Calculated properties

Calculations on Ga3NPAs [P3m1, no. 156] with DFT (LDA) yield a density of electronic states g(E) within roughly 0.2 eV on either side of the Fermi level of 0.085 states/eV per atom.
Calculations on BiMn2VO7 [Cm, no. 8] with DFT-PBE yield a CBM effective mass of 0.98 m0.
Calculations on SbNb2AsO10 [Pm, no. 6] (+1.2% biaxial strain in the (001) plane) with DFT-PBE yield a volume per atom of 13.8 A^3/atom.
With DFT-PBEsol, we obtain for anti-Ruddlesden-Popper Ba4Sb2O [I4/mmm] a calculated electronic band gap of 0.50 eV.
With PET-OMat-S (machine-learned potential), we obtain for K4Cd2CS2 [P4/mmm, no. 123] a volume per atom of 28.2 A^3/atom.
Calculations on MoNi [P4/mmm] with DFT-PBE yield a density of electronic states g(E) within roughly 0.2 eV on either side of the Fermi level of 1.045 states/eV per atom, an electron spin polarization in an energy window around EF of -12.75 % and a maximum site-projected spin moment of 0.193 μ_B.
Calculations on MnFe4 [Fmmm] with r²SCAN+rVV10 yield a density of electronic states g(E) within roughly 0.2 eV on either side of the Fermi level of 0.636 states/eV per atom, an electron spin polarization in an energy window around EF of 13.98 % and a maximum site-projected spin moment of 2.525 μ_B.
Calculations on TaTiC2 [P4/mmm, no. 123] (+2.4% uniaxial strain along [100]) with DFT (LDA) yield a density of electronic states g(E) within roughly 0.2 eV on either side of the Fermi level of 0.302 states/eV per atom and a Fermi velocity averaged over the Fermi surface of 6.840 10⁵ m/s.
Experiment gives KCrS2 (R-3m) an ordered moment of 3.04 μB (powder, for Cr, neutron diffraction). With WC, we obtain for O3-potassium chromium disulfide (spins alternating (10-11) planes) a maximum site-projected spin moment of 2.999 μ_B.
Calculations on W2SSe2Te [P3m1, no. 156] (P3m1 order with 5% unlike pairs) with PET-MAD-S 1.6+D3(BJ) (machine-learned potential) yield a volume per atom of 21.0 A^3/atom.
Calculations on TaNbC2 [Pmma] (on the lattice of TaNbN2) with DFT-PBEsol yield a Debye characteristic temperature from elastic data of 553.1 K.
Calculations on InGa3Al2N6 [Cm] (+1.5% biaxial strain in the (001) plane) with DFT-PBE yield a lattice constant a of 17.15 angstrom, a lattice parameter b of 3.285 angstrom, a cell length c of 5.242 angstrom, a crystallographic density Dx of 5.197 g/cm3, an avg. NN distance rNN of 1.952 angstrom and a shortest In nearest-neighbour distance of 2.124 angstrom.
Experiment gives VS (phase not stated) a formation enthalpy of -45 kcal/mol, or -0.976 eV/atom (298 K). Calculations on vanadium monosulfide [Cmcm, no. 63] with DFT (r2SCAN) (remark: doubtful: a missing or small moment may come from starting with too little spin, or none) yield a ΔHf of -1.03 eV atom⁻¹.
With DFT-PBE, we obtain for La2V2ZnGa8 [I4/mmm, no. 139] a volume per atom of 19.8 A^3/atom.
Calculations on Mg3Sb2P4 [P-43m] with MACE-MPA-0 (machine-learned potential) yield a Hill shear modulus of 13.68 GPa, a VRH-averaged elastic modulus E of 37.50 GPa, an elastic stiffness coefficient c11 of 65.26 GPa, an elastic stiffness coefficient c12 of 40.07 GPa, an elastic stiffness coefficient c44 of 14.45 GPa and a VRH Poisson's ratio of 0.371.
With r²SCAN+rVV10, we obtain for GaVGe2 [R3m, no. 160] (at 3 GPa) a density of electronic states g(E) within roughly 0.2 eV on either side of the Fermi level of 0.658 states/eV per atom and a Fermi velocity averaged over the Fermi surface of 4.491 10⁵ m/s.
Calculations on ordered In0.5Al1.5O3 [R3, no. 146] (on the lattice of GaAl3O6) with DFT-PBEsol yield a lowest zone-center optical phonon frequency (negative if imaginary) of 186.4 cm-1, a mean high-frequency relative permittivity of 3.598, a directionally averaged long-wavelength refractive index of 1.897 and a linear birefringence (e-ray index minus o-ray index) of -0.021.
With vdW-DF-cx, we obtain for SbGaSe2Te [Cm] (-1.5% biaxial strain in the (100) plane) a density of electronic states g(E) within roughly 0.2 eV on either side of the Fermi level of 0.326 states/eV per atom.
Measurements on unstrained PbSnO3 (Fd-3m) find a volume of 15.39 Å³/atom (diffraction). With DFT (LDA), we obtain for lead metastannate [Amm2, no. 38] (+0.75% biaxial strain in the (010) plane) a volume per atom of 13.5 A^3/atom.
In the lab, Ge (Fd-3m) shows a shear modulus of 56.6 GPa (diamond, isotropic polycrystal average), a Young's modulus of 130 GPa, a C11 of 128.5 GPa (cubic, 298 K), a C12 of 48 GPa (diamond) and a C44 of 66.7 GPa (300 K). With DFT (LDA), we obtain for diamond-cubic germanium [Fd-3m, no. 227] a Hill shear modulus of 54.76 GPa, a VRH-averaged elastic modulus E of 131.3 GPa, an elastic stiffness coefficient c11 of 127.5 GPa, an elastic stiffness coefficient c12 of 45.23 GPa and an elastic stiffness coefficient c44 of 66.33 GPa.
Calculations on HfZrGe2O8 [Pmm2, no. 25] with DFT-PBE yield a CBM effective mass of 0.27 m0.
Calculations on WMoN2 [Pmm2] (+1% biaxial strain in the (001) plane) with DFT-PBEsol yield a volume per atom of 10.2 A^3/atom.
With DFT-PBE, we obtain for Sr2GaSbO6 [P4/mmm, no. 123] a CBM effective mass of 0.17 m0.
With MACE-MPA-0 (machine-learned potential), we obtain for Ti2SeS [Pmc21] a ΔHf of -1.23 eV atom⁻¹.
Calculations on SnPb3S4 [Cmmm, no. 65] (at 2 GPa) with DFT-PBEsol yield a lattice constant a of 8.208 angstrom, a lattice parameter b of 11.60 angstrom, a cell length c of 4.102 angstrom, a crystallographic density Dx of 7.385 g/cm3, an avg. NN distance rNN of 2.883 angstrom and a shortest S nearest-neighbour distance of 2.863 angstrom.
Calculations on IrCoSi2 [P21, no. 4] (+2.4% uniaxial strain along [001], other dimensions held) with DFT-PBE yield an avg. NN distance rNN of 2.392 angstrom, a shortest Si nearest-neighbour distance of 2.363 angstrom and a maximum first-shell bond length around silicon of 3.015 angstrom.
Calculations on HfZr2TiS8 [Pmm2, no. 25] with MACE-MPA-0 (machine-learned potential) (remark: doubtful: it relaxed to a cell whose proportions differ from the given one's by over 8%) yield a ΔHf of -1.19 eV atom⁻¹.
With SevenNet-0+D3(BJ) (machine-learned potential), we obtain for ordered WSe0.5Te1.5 [P-3m1, no. 164] (at 4 GPa) a volume per atom of 22.1 A^3/atom.
Calculations on Ba3GeSe4 [Pm-3m, no. 221] with DFT-PBEsol yield a crystallographic density Dx of 5.053 g/cm3, an avg. NN distance rNN of 3.204 angstrom, a lattice constant a of 6.408 angstrom and an average Se-site bond length (6 nearest neighbors) of 3.204 angstrom.
In experiments on TiCo3 (Pm-3m), the volume is 11.80 Å³/atom (diffraction). With PET-OMat-S (machine-learned potential), we obtain for L12 TiCo3 [Pm-3m, no. 221] a volume per atom of 11.4 A^3/atom.
With revTPSS, we obtain for W3Co3GeSi2 [P-62m, no. 189] (remark: doubtful: it includes the strain energy of another functional's geometry) a ΔHf of -0.26 eV atom⁻¹.
With DFT-PBEsol, we obtain for monoclinic CoSb2 [P21/c] (+1% biaxial strain in the (001) plane) a density of electronic states g(E) within roughly 0.4 eV on either side of the Fermi level of 0.284 states/eV per atom, an E_strained − E_unstrained of 2.904 meV/atom and an average in-plane normal stress (+ tensile, − compressive) of 2.427 GPa.